{"compound": "indium monoselenide", "system": "atomically thin sheet, +0.8% uniaxial strain in its plane, at right angles to a shortest lattice vector", "method": "HSE06@PBE", "ionisation energy [eV]": 6.3}
{"compound": "CeGa2Al2", "space_group": "I4/mmm", "method": "PW91", "remark": "doubtful", "density of states within about 0.2 eV of the Fermi energy [states/eV per atom]": 1.450, "spin polarisation in the vicinity of the Fermi level [%]": 62.39}
{"compound": "K2TaBiO6", "space_group": "P4/mmm", "method": "DFT-LDA", "remark": "doubtful: it includes the strain energy of another functional's geometry", "heat of formation [eV/atom]": -2.2}
{"compound": "ZnGeN2", "space_group": "P21/c", "measured": "ZnGeN2 (Pna21): band gap = 3.2 eV", "method": "PBE0@PBE", "calculated minimum direct energy gap [eV]": 3.470}
{"compound": "Li2H2OS", "space_group": "Pm", "method": "HSE06@PBE", "calculated bandgap [eV]": 4.3}
{"compound": "beta-Fe2PO5", "space_group": "I41/amd", "system": "-2% biaxial strain in the (001) plane", "measured": "unstrained Fe2PO5 (I41/amd): volume = 11.13 Å³/atom (17 K, diffraction)", "method": "MACE-MPA-0 (machine-learned potential)", "mean atomic volume [Å3/atom]": 11}
{"compound": "Ti10CoHg6", "space_group": "P-31m", "method": "GGA-PBE", "magnetic moment per atom [μB/atom]": 0.0}
{"compound": "GdGaAl2O6", "space_group": "Cm", "method": "GGA-PBEsol", "lattice constant a [angstrom]": 12.53, "unit cell dimension b [angstrom]": 3.175, "lattice parameter c [angstrom]": 5.923, "calculated density [g/cm³]": 5.403, "average distance from each atom to its closest neighbor [angstrom]": 1.843, "β angle of the conventional unit cell [deg]": 100.4}
{"compound": "WZ indium phosphide", "measured": "InP (F-43m): shear modulus = 33 GPa, Young's modulus = 89 GPa, microindentation hardness = 4.1 GPa; InP (zincblende, F-43m): Poisson's ratio = 0.369 (single crystal, 300 K, stress and transverse strain within {111} plane, from measured elastic constants, ultrasonic wave velocities)", "method": "GGA-PBE", "G_Hill [GPa]": 31.07, "aggregate Young's modulus Y (VRH) [GPa]": 79.40, "relative energy vs. the sphalerite-type polymorph [meV atom⁻¹]": 5.99, "VRH Poisson's ratio": 0.278, "empirical Vickers hardness estimate [GPa]": 4.692}
{"compound": "zinc arsenide", "space_group": "Pn-3m", "measured": "volume = 19.61 Å³/atom (diffraction)", "method": "PET-OMAD-S (machine-learned potential)", "mean atomic volume [Å3/atom]": 20}
{"compound": "Al2SeS", "space_group": "P-6m2", "system": "at 4 GPa", "method": "PBE+D3(BJ)", "low-frequency dielectric constant": 9}
{"compound": "TiSnS4", "space_group": "I-4", "system": "+3% uniaxial strain along [001]", "method": "DFT-LDA", "mean lateral strain ε_lat [%]": -1.432}
{"compound": "La4TiCAs4", "space_group": "P-6m2", "method": "GGA-PBEsol", "mean atomic volume [Å3/atom]": 31}
{"compound": "MnFe2CoNi8", "space_group": "Pmm2", "method": "PET-OMat-S (machine-learned potential)", "minimum optical phonon frequency ω_min at the Γ point (imaginary modes negative) [cm-1]": 111.2}
{"compound": "Mg3SeTe2", "space_group": "C222", "method": "GGA-PBE", "calculated minimum direct energy gap [eV]": 1.183}
{"compound": "Fe4MnSi3", "space_group": "Amm2", "method": "GGA-PBE", "maximum site-projected spin moment [Bohr magnetons]": 2.660}